Computed values

With r²SCAN, we obtain for YNbC2 (space group Pnma) (no spin) a formation enthalpy of -0.53 eV per atom.
Calculations on Tl2NbVBr6 (space group P21/m) with r2SCAN+U+rVV10 yield a formation enthalpy of -0.97 eV per atom.
Calculations on La2Os2O11 (space group I4/mmm) with r²SCAN yield a formation enthalpy of -1.81 eV per atom.
With PBE, we obtain for cubic InRh₂Sm (space group Fm3̄m, No. 225) a formation enthalpy of -0.64 eV per atom.
With r²SCAN, we obtain for orthorhombic AgLiB₂S₄ (space group F222, No. 22) a formation enthalpy of -0.55 eV per atom.
Calculations on La2IrAs2 (space group P63/mmc) with r²SCAN yield a formation enthalpy of -1.37 eV per atom.
Calculations on tetragonal Pt₃Pd (space group I4/mmm, No. 139) with PBE yield a formation enthalpy of -0.02 eV per atom.
With PBE, we obtain for RbTl2LuF6 (space group P21/c) a formation enthalpy of -2.88 eV per atom.
Calculations on hexagonal La₈I₄Br₃ (space group P6̄m2, No. 187) with r²SCAN yield a formation enthalpy of -1.22 eV per atom.
Calculations on NaAcF4 (space group P3) with r2SCAN0 yield a formation enthalpy of -4.10 eV per atom.
With r2SCAN+U, we obtain for Cu2NiSiO5 (space group C2/m) a formation enthalpy of -1.65 eV per atom.
With r²SCAN, we obtain for tetragonal GaNi₂Mn₂ (space group I4mm, No. 107) a formation enthalpy of -0.27 eV per atom.
Calculations on triclinic GdNaBr₃Cl (space group P1̄, No. 2) with r2SCAN+rVV10 yield a formation enthalpy of -2.12 eV per atom.
Calculations on KYb3N (space group P63/mmc) with r²SCAN yield a formation enthalpy of -0.38 eV per atom.
Calculations on Ba2NdBiO6 (space group Fm-3m) with PBE yield a formation enthalpy of -2.31 eV per atom.
With r²SCAN, we obtain for Gd2ReC2 (space group Pnma) a formation enthalpy of -0.47 eV per atom.
Calculations on monoclinic MoFeI₅ (space group C2/m, No. 12) with r2SCAN+U+rVV10 yield a formation enthalpy of -0.41 eV per atom.
Calculations on trigonal WPN₃ (space group P31m, No. 157) with r²SCAN yield a formation enthalpy of -0.49 eV per atom.
In the lab, W3Gd2O12 (C2/c) shows a formation enthalpy of -4607 kJ/mol (298 K). With r2SCAN+U, we obtain for monoclinic W₃Gd₂O₁₂ (space group C2/c, No. 15) a formation enthalpy of -2.77 eV per atom.
Calculations on triclinic Fe₄Na₃O₇ (space group P1, No. 1) with r2SCAN+U yield a formation enthalpy of -1.70 eV per atom.
With r²SCAN, we obtain for orthorhombic Pt₁₀K₃Ge₆ (space group Immm, No. 71) a formation enthalpy of -0.40 eV per atom.
Calculations on hexagonal Ir₃Ca₂Na₃O₁₂ (space group P6̄2m, No. 189) with PBE yield a formation enthalpy of -1.43 eV per atom.
Experimentally, PbB2O4 (phase not stated) has a formation enthalpy of -1550 kJ/mol. With r²SCAN, we obtain for PbB2O4 (space group Pbcn) a formation enthalpy of -2.24 eV per atom.
In the lab, HfSiO4 (I41/amd) shows a formation enthalpy of -2050 kJ/mol, or -3.542 eV/atom (powder, 298 K, drop solution calorimetry). With PBE, we obtain for hexagonal HfSiO₄ (space group P6₄22, No. 181) a formation enthalpy of -2.91 eV per atom.
With r2SCAN+rVV10, we obtain for hexagonal LaBa₂N₂ (space group P6₃/mmc, No. 194) a formation enthalpy of -1.00 eV per atom.
Calculations on rhombohedral Cr₂Si₄O₁₁ (space group R3, No. 146) with r2SCAN+U yield a formation enthalpy of -2.87 eV per atom.
Calculations on Sr3GaN3 (space group P63/m) with PBE yield a formation enthalpy of -0.62 eV per atom.
With PBE, we obtain for tetragonal FeErSi (space group P4/nmm, No. 129) a formation enthalpy of -0.65 eV per atom.
Calculations on triclinic CsH₂P₃O₉ (space group P1, No. 1) with r²SCAN yield a formation enthalpy of -2.06 eV per atom.
With r²SCAN, we obtain for monoclinic BaC₂O₅ (space group C2/c, No. 15) a formation enthalpy of -1.97 eV per atom.
Calculations on orthorhombic CoCsO₂ (space group Fmmm, No. 69) with r2SCAN+U yield a formation enthalpy of -1.37 eV per atom.
With r²SCAN, we obtain for HfZrSi2Se2 (space group P4/nmm) a formation enthalpy of -1.15 eV per atom.